Task: estimate the PBEsol result for c-boron nitride (remark: without LO-TO splitting).
Answer: highest phonon wavenumber at q = 0 (without LO–TO splitting) 1051 cm⁻¹
In the lab, BN (F-43m) shows a highest zone-centre phonon of 1056 cm⁻¹ (zinc blende (cubic), Raman scattering).

Task: estimate the vdW-DF-C09 result for CaLaAuGa (F-43m) (remark: without LO-TO splitting).
Answer: highest phonon wavenumber at q = 0 (without LO–TO splitting) 179 cm⁻¹